First-principles data

[HSEsol] magnesium metavanadate (MgV2O6) (C2/m): computed lowest direct bandgap = 4.076 eV
[HSEsol] Pb2SnTiO6 (P4mm), -3% isotropic strain within the (001) plane: computed lowest direct bandgap = 3.004 eV
[PBEsol] ZrSiC2 (P3m1) (remark: doubtful: the gap is so narrow that the bands may be crossed or inverted): computed lowest direct bandgap = 0.309 eV
[PBEsol] GaB2N3 (Imm2), +1.6% biaxial strain in the (001) plane, other dimensions held: computed lowest direct bandgap = 3.022 eV
[PBE0@PBE] InGaAl2O6 (Cm), under biaxial strain of +4.5% in the (010) plane, other dimensions fixed: computed lowest direct bandgap = 4.565 eV
[GW (G0W0 from PBE)] aluminum antimonide (AlSb) (F-43m), +2% isotropic strain within the (111) plane: computed lowest direct bandgap = 1.784 eV; vs observed: unstrained AlSb (F-43m): smallest direct gap 2.22 eV
[PBE+D3(BJ)] MoWSSe3 (P3m1): computed lowest direct bandgap = 1.484 eV
[r2SCAN] Li2O (Fm-3m), -2% biaxial strain in the (111) plane: computed lowest direct bandgap = 6.574 eV
[HSE06@PBE] AlGa3O6 (R3): computed lowest direct bandgap = 4.849 eV; vs observed: Al0.5Ga1.5O3 (alloy, monoclinic beta, C2/m): band gap 5.15 eV (film, XPS energy loss onset)
[PBEsol] TiRuTe (F-43m): computed lowest direct bandgap = 1.361 eV
[PBEsol] BaPbTi2O6 (Pmm2), -1.6% isotropic strain within the (010) plane: computed lowest direct bandgap = 2.082 eV
[HSE06] anatase titanium dioxide (I41/amd): computed lowest direct bandgap = 3.965 eV; vs observed: smallest direct gap 3.5 eV (anatase)
[PBE+D3(BJ)] Y4S3Te3 (R3m), on the lattice of Bi4S3Te3: computed lowest direct bandgap = 1.127 eV
[AM05] Sn4S5Se3 (R3m), uniaxial strain ∥ [1-100]: -2.25%: computed lowest direct bandgap = 0.517 eV; vs observed: unstrained SnS1.25Se0.75 (alloy, P-3m1): optical gap 1.71 eV (300 K, piezoreflectance)
[HSE06] SrCd2As2 (P-3m1), on the lattice of SrCd2P2: computed lowest direct bandgap = 1.281 eV
[r2SCAN] LuYAl2O6 (P4/mmm): computed lowest direct bandgap = 4.178 eV
[PBE+D3] nitratine (sodium nitrate) (R-3c): computed lowest direct bandgap = 3.142 eV
[HSE06@PBE] TlGaSe2 (I4/mcm): computed lowest direct bandgap = 0.962 eV
[LDA] GeC (P3m1), -1.5% biaxial strain in the (0001) plane: computed lowest direct bandgap = 3.317 eV
[PBE] W2MoO9 (Cmmm), +0.75% isotropic strain within the (001) plane: computed lowest direct bandgap = 0.955 eV
[r2SCAN0] HgPbSe2 (P3m1): computed lowest direct bandgap = 2.008 eV
[PBEsol] lanthanum oxytelluride (La2O2Te) (I4/mmm), in the unit cell of Gd2O2Te: computed lowest direct bandgap = 1.988 eV
[GW (G0W0 from PBEsol)] GaBP2 (P3m1), -0.5% biaxial strain in the (0001) plane: computed lowest direct bandgap = 1.788 eV
[PBE+D3(BJ)] gamma-lithium metaborate: computed lowest direct bandgap = 7.498 eV; vs observed: LiBO2 (P21/c): optical gap 7.56 eV (vacuum-UV transmission cutoff)
[HSE06@PBE] GeSi5C6 (P3m1): computed lowest direct bandgap = 4.128 eV
[HSEsol] Al8As7Sb (Pm), uniaxial strain ∥ [010]: -2.4%: computed lowest direct bandgap = 1.815 eV
[PBE] Ru4Ge3C (R3) (remark: doubtful: the gap is so narrow that the bands may be crossed or inverted): computed lowest direct bandgap = 0.155 eV
[r2SCAN] HZO (HfZrO4) (Pmn21): computed lowest direct bandgap = 4.269 eV
[LDA] Sb2Se2Te (R-3m) (remark: doubtful: the gap is so narrow that the bands may be crossed or inverted): computed lowest direct bandgap = 0.105 eV
[HSE06] wurtzite aluminum nitride, -1% isotropic strain within the (0001) plane: computed lowest direct bandgap = 5.591 eV; vs observed: unstrained AlN (2H, P63mc): band gap 6.2 eV (300 K)
[PBE] matlockite-type SrFCl (P4/nmm), +2.4% biaxial strain in the (001) plane, other dimensions held: computed lowest direct bandgap = 5.585 eV
[GFN1-xTB (tight binding)] HfSi7C8 (P3m1): computed lowest direct bandgap = 1.371 eV